According to DFT-r2SCAN, CsLiZn2Sb2 [P-3m1] has a cell volume per atom of 27.7 Å³ per atom.
According to r2SCAN+rVV10, NbSe2Br2 [C2/m] has a cell volume per atom of 25.7 Å³ per atom. As measured, it has a volume of 25.58 Å³/atom (293 K, diffraction).
At the r2SCAN+rVV10 level, CdAlBSe4 [I-4] shows a cell volume per atom of 22.2 Å³ per atom.
According to DFT-r2SCAN, PtNiAs [P4/nmm] has a cell volume per atom of 14.2 Å³ per atom.
At the DFT-PBE level, Bi3Ba5 [P63/mcm] shows a cell volume per atom of 45.5 Å³ per atom.
At the DFT-r2SCAN level, Sm2SeF4 [R-3m] shows a cell volume per atom of 15.2 Å³ per atom.
At the r2SCAN+rVV10 level, ThNI [R-3m] shows a cell volume per atom of 26.4 Å³ per atom.
According to r2SCAN+rVV10, MoZrLi2O6 [R3] has a cell volume per atom of 10.6 Å³ per atom.
At the r2SCAN+rVV10 level, InTlCl6 [C2] shows a cell volume per atom of 27.0 Å³ per atom.
At the r2SCAN+rVV10 level, SnMg2Se4 [I-4] shows a cell volume per atom of 27.5 Å³ per atom.
According to DFT-PBE, KRbSi2H6 [R3m] has a cell volume per atom of 18.2 Å³ per atom.
According to r2SCAN+rVV10, ZrCuKSe3 [Cmcm] has a cell volume per atom of 23.7 Å³ per atom.
At the DFT-r2SCAN level, Ir3Pt [Pm-3m] shows a cell volume per atom of 14.5 Å³ per atom.
At the DFT-r2SCAN level, ZnGe3AsF [Imma] shows a cell volume per atom of 20.5 Å³ per atom.
According to DFT-r2SCAN, In2Ni8Ac2H [C2] (spin polarization neglected) has a cell volume per atom of 15.5 Å³ per atom.
According to r2SCAN+rVV10, PbSnS3 [Pnma] has a cell volume per atom of 23.5 Å³ per atom.
According to r2SCAN+rVV10, InBaRbTe3 [Cmcm] has a cell volume per atom of 41.5 Å³ per atom.
At the r2SCAN+rVV10 level, AlZnAsSe [R3m] shows a cell volume per atom of 22.6 Å³ per atom.
According to DFT-r2SCAN, RbVO2(OH)2 [Fdd2] has a cell volume per atom of 14.7 Å³ per atom.
According to DFT-r2SCAN, AlW2B2 [P4/mbm] has a cell volume per atom of 10.8 Å³ per atom.
According to HSE06+D3, HfScO2Br2 [Pmm2] has a cell volume per atom of 19.6 Å³ per atom.
According to DFT-r2SCAN, Be3Ir2Rh2 [I4/mmm] has a cell volume per atom of 11.1 Å³ per atom.
According to r2SCAN+U, hexagonal CoSrO3 has a cell volume per atom of 11.9 Å³ per atom. Experimentally, CoSrO3 (Pm-3m) has a volume of 11.23 Å³/atom (diffraction).
According to DFT-r2SCAN, BaAl2O4 [P6322] has a cell volume per atom of 14.9 Å³ per atom. In the lab, it shows a volume of 14.82 Å³/atom (diffraction).